Computed values

With rSCAN, we obtain for orthorhombic CrAs₂ (Cmc2₁, no. 36) (remark: doubtful: it includes the strain energy of another functional's geometry) a heat of formation of -0.01 eV per atom. With DFT-HSE06, we obtain for tetragonal Pd₂CuSn (P4/mmm, no. 123) a heat of formation of -0.52 eV per atom. Calculations on tetragonal WPtNi₆ (P4/mmm, no. 123) with PET-OMat-S (machine-learned potential) yield a heat of formation of -0.08 eV per atom. With DFT-r2SCAN, we obtain for orthorhombic BaCaCdP₂ (Cmc2₁, no. 36) a heat of formation of -1.12 eV per atom. With DFT-r2SCAN, we obtain for Au5Zn4Pb (P4/mmm) a heat of formation of -0.16 eV per atom. Calculations on Rb2PbSe2O8 (R-3m) with revTPSS yield a heat of formation of -1.19 eV per atom. Calculations on rhombohedral NaLaZr₂O₆ (R3, no. 146) with MACE-MPA-0 (machine-learned potential) yield a heat of formation of -3.29 eV per atom. Calculations on rhombohedral SnPd₃Te₆ (R3m, no. 160) with DFT (LDA) (remark: doubtful: it includes the strain energy of another functional's geometry) yield a heat of formation of -0.29 eV per atom. Calculations on hexagonal Pt₂Al (P6₃/mmc, no. 194) with DFT-r2SCAN yield a heat of formation of -0.84 eV per atom. In the lab, Pt2Al (Pmma) shows a formation enthalpy of -264 kJ/mol (quoted from the de Boer 1988 and Pretorius 1991 compilations). With WC, we obtain for hexagonal SrPtO₃ (P6₃/mmc, no. 194) (remark: doubtful: it includes the strain energy of another functional's geometry) a heat of formation of -1.63 eV per atom. Calculations on tetragonal BaAu₄Bi₄ (I4/m, no. 87) with DFT-r2SCAN yield a heat of formation of -0.25 eV per atom. With LAK, we obtain for Pt3Rh2CuAl6 (Cmmm) (remark: doubtful: it includes the strain energy of another functional's geometry) a heat of formation of -0.91 eV per atom. Calculations on monoclinic LiNaBi₂S₄ (P2/m, no. 10) with PET-MAD-S 1.6 (machine-learned potential) yield a heat of formation of -0.89 eV per atom. With SOGGA, we obtain for B7N3P3As (Imm2) (remark: doubtful: it includes the strain energy of another functional's geometry) a heat of formation of -0.28 eV per atom. With DFT-r2SCAN, we obtain for rhombohedral BAl₆P₆Sb (R3m, no. 160) a heat of formation of -0.45 eV per atom. Calculations on cubic Ir₇In (Fm3̄m, no. 225) with DFT-r2SCAN yield a heat of formation of 0.02 eV per atom.